First-principles data

the yttrium protactinium arsenide YPaAs2 (space group P4/nmm) (pH: 7) was studied in a Pourbaix diagram (r2SCAN, with tabulated energies of ions and oxides), where its aqueous decomposition free energy ΔG_pbx at −0.5 V and pH 7 equals 1.27 eV atom⁻¹, its proportion of atoms other than O and H forming aqueous or gaseous species at −0.5 V and pH 7 equals 50 % and its V(O-containing solid products)/V(parent) at pH 7, E = −0.5 V equals 0.80.